First-principles data

formula & symmetry & case & functional & remark & result & observed \\
\hline
HgZn$_3$S$_2$Se$_2$ & Amm2, no. 38 & - & PBEsol & - & calculated maximum gap around the Fermi energy 0.691 eV; calculated energy gap between occupied and unoccupied states 0.691 eV & - \\
CuGaSSe & Cc & neutral S vacancy, under +0.75% of biaxial strain in the (001) plane ({001} on the underlying tetragonal axes), 32-atom cell & PW91 & - & calculated maximum gap around the Fermi energy 0.632 eV; calculated energy gap between occupied and unoccupied states 0.632 eV & undoped CuGaSSe (I-42d): optical gap 1.92 eV (absorption) \\
zinc blende SiGe & - & gallium atom occupying a silicon lattice site (GaSi), 3.7% Ga doping & GFN1-xTB (tight binding) & - & calculated maximum gap around the Fermi energy 0.308 eV; calculated energy gap between occupied and unoccupied states 0.000 eV & Si0.5Ge0.5 (alloy, amorphous): optical gap 1.43 eV (film, hydrogenated a-Si,Ge:H, about 50 at.% Ge, magnetron sputtered, Tauc plot) \\
HfGeZrTiO8 & Pm & - & PBEsol+U & - & calculated maximum gap around the Fermi energy 2.002 eV; calculated energy gap between occupied and unoccupied states 2.002 eV & - \\
GaAlN$_2$ & P3m1, no. 156 & - & PBE0 & - & calculated maximum gap around the Fermi energy 4.831 eV; calculated energy gap between occupied and unoccupied states 4.831 eV & - \\
rhombohedral ordered Al$_{0.5}$In$_{0.5}$GaS$_3$ & R3, #146 & - & HSE06 & - & calculated maximum gap around the Fermi energy 1.999 eV; calculated energy gap between occupied and unoccupied states 1.999 eV & - \\
wurtzite AlN & - & carbon atom occupying a nitrogen lattice site (CN), (0001)-oriented, in-plane biaxial strain of +0.75%, 1 of 18 sites doped & HSE06@PBE & - & calculated maximum gap around the Fermi energy 3.523 eV; calculated energy gap between occupied and unoccupied states 1.310 eV; maximum local spin moment 0.175 μB & undoped AlN (2H, P63mc): band gap 6.2 eV (300 K) \\
MgSiO$_3$ & P$\bar{1}$, no. 2 & - & PBE0 & - & calculated maximum gap around the Fermi energy 7.053 eV; calculated energy gap between occupied and unoccupied states 7.053 eV & MgSiO3 (enstatite, Pbca): band gap 8.8 eV (300 K, normal-incidence specular reflectance) \\
LiGaSe$_2$ & P$\bar{4}$m2, no. 115 & sodium atom occupying a lithium lattice site (NaLi), sublattice concentration 1/8 & HSE06@PBE & - & calculated maximum gap around the Fermi energy 2.103 eV; calculated energy gap between occupied and unoccupied states 2.103 eV & undoped LiGaSe2 (Pna21): band gap 3.65 eV (single crystal, 298 K) \\
AlTaO$_4$ & Pbcn, no. 60 & neutral tantalum vacancy (VTa), supercell size: 48 atoms & HSE06@PBE & - & calculated maximum gap around the Fermi energy 2.134 eV; calculated energy gap between occupied and unoccupied states 1.424 eV; total spin magnetic moment of the cell 2.984 μB; maximum local spin moment 0.653 μB & - \\
WMoSSe$_3$ & P3m1, no. 156 & neutral selenium-on-tungsten antisite defect (SeW), biaxial ε$_∥$ = -2% on (0001), 24 atoms/cell & PBEsol0 & - & calculated maximum gap around the Fermi energy 0.520 eV; calculated energy gap between occupied and unoccupied states 0.000 eV & - \\
Sc$_2$TiSiO$_7$ & Cm, no. 8 & neutral copper interstitial (Cu$_{i}$), supercell size: 33 atoms & PBEsol & - & calculated maximum gap around the Fermi energy 2.178 eV; calculated energy gap between occupied and unoccupied states 0.000 eV & - \\
Ga$_7$P$_4$As$_3$ & R3, no. 146 & neutral gallium vacancy (VGa) (site 3 of 3), supercell size: 42 atoms & PBEsol & - & calculated maximum gap around the Fermi energy 1.037 eV; calculated energy gap between occupied and unoccupied states 0.000 eV & - \\
Sc2In2GaN5 & Cm & C substituting for N (site 4 of 5), 1 in 15 & PW91 & - & calculated maximum gap around the Fermi energy 1.323 eV; calculated energy gap between occupied and unoccupied states 0.019 eV & - \\
SnGe2SiO8 & P2 & - & PBEsol & - & calculated maximum gap around the Fermi energy 2.170 eV; calculated energy gap between occupied and unoccupied states 2.170 eV & - \\
In$_3$AlN$_4$ & Pm, no. 6 & neutral nitrogen vacancy (VN) (site 1 of 4), supercell size: 32 atoms & PBE & - & calculated maximum gap around the Fermi energy 1.288 eV; calculated energy gap between occupied and unoccupied states 0.000 eV & - \\
MnO$_2$ & P4$_2$nm, no. 102 & - & PBE0 & - & calculated maximum gap around the Fermi energy 2.844 eV; calculated energy gap between occupied and unoccupied states 2.844 eV; maximum local spin moment 2.551 μB & MnO2 (P42/mnm): ordered moment 2.34 μB (for Mn); MnO2 (phase not stated): band gap 0.25 eV \\
ZnO & I4/mmm, no. 139 & ε$_{biaxial}$ = -0.8%, strain plane (001) & PBE & - & calculated maximum gap around the Fermi energy 0.709 eV; calculated energy gap between occupied and unoccupied states 0.709 eV & unstrained ZnO (phase not stated): band gap 3.2 eV (near room temperature) \\
Cd$_2$SeS & P$\bar{4}$m2, no. 115 & neutral selenium vacancy (VSe), supercell size: 32 atoms & HSE06@PBE & - & calculated maximum gap around the Fermi energy 2.382 eV; calculated energy gap between occupied and unoccupied states 2.382 eV & - \\
Zn$_4$HfSiO$_8$ & I$\bar{4}$, no. 82 & neutral native silicon interstitial (Si$_{i}$), supercell size: 28 atoms & PBEsol & - & calculated maximum gap around the Fermi energy 1.486 eV; calculated energy gap between occupied and unoccupied states 1.486 eV & - \\
YScAlN$_3$ & P3m1, no. 156 & selenium atom occupying a nitrogen lattice site (SeN) (next to 3 Sc and 3 Y), 3.7% Se doping & PBE & - & calculated maximum gap around the Fermi energy 0.429 eV; calculated energy gap between occupied and unoccupied states 0.000 eV & - \\
Sc2InAlN4 & Cm & - & PBEsol0 & - & calculated maximum gap around the Fermi energy 3.107 eV; calculated energy gap between occupied and unoccupied states 3.107 eV & - \\
SiO$_2$ & I$\bar{4}$, no. 82 & - & HSE06@PBE & - & calculated maximum gap around the Fermi energy 7.447 eV; calculated energy gap between occupied and unoccupied states 7.447 eV & SiO2 (quartz, P3121): band gap 9.0 eV (approximate) \\
TiSnS$_4$ & P$\bar{3}$m1, no. 164 & neutral sulfur vacancy (VS) (next to 3 Ti), supercell size: 24 atoms & B3LYP & doubtful & calculated maximum gap around the Fermi energy 1.177 eV & - \\
Ga2SeS & P3m1 & neutral Se-on-S antisite (site 2 of 4), 48-atom cell & PBE+D3(BJ) & - & calculated maximum gap around the Fermi energy 1.014 eV; calculated energy gap between occupied and unoccupied states 1.014 eV & - \\
KCd$_4$P$_3$ & R$\bar{3}$m, no. 166 & ε$_{biaxial}$ = -3%, strain plane (0001) & r2SCANh+D4 & - & calculated maximum gap around the Fermi energy 0.929 eV; calculated energy gap between occupied and unoccupied states 0.929 eV & - \\
LiF2H & R-3m & neutral H vacancy, under -2% of biaxial strain in the (0001) plane (on the ordered crystal's own axes), 32-atom cell & PBE0@PBE & - & calculated maximum gap around the Fermi energy 6.588 eV; calculated energy gap between occupied and unoccupied states 4.500 eV; total spin magnetic moment of the cell 1 μB; maximum local spin moment 0.363 μB & - \\
NaAlI$_4$ & Pnma, no. 62 & - & HSE06@PBE & - & calculated maximum gap around the Fermi energy 4.478 eV; calculated energy gap between occupied and unoccupied states 4.478 eV & - \\
Al$_2$NP & P3m1, no. 156 & - & HSE06 & - & calculated maximum gap around the Fermi energy 0.226 eV; calculated energy gap between occupied and unoccupied states 0.226 eV & - \\
LaSi2TaO8 & I-4m2 & neutral Si vacancy (site 2 of 2), 48-atom cell & r2SCAN & - & calculated maximum gap around the Fermi energy 2.586 eV; calculated energy gap between occupied and unoccupied states 2.586 eV & - \\
α-Ge$_3$N$_4$ & - & - & PBE & - & calculated maximum gap around the Fermi energy 2.400 eV; calculated energy gap between occupied and unoccupied states 2.400 eV & - \\
CdI2-type MgBr$_2$ & - & selenium atom occupying a bromine lattice site (SeBr), (0001)-oriented, in-plane biaxial strain of -0.5%, 1 of 18 sites doped & HSE06 & - & calculated maximum gap around the Fermi energy 3.420 eV; calculated energy gap between occupied and unoccupied states 1.666 eV; total spin magnetic moment of the cell 1 μB; maximum local spin moment 0.500 μB & undoped MgBr2 (P-3m1): band gap 8.2 eV \\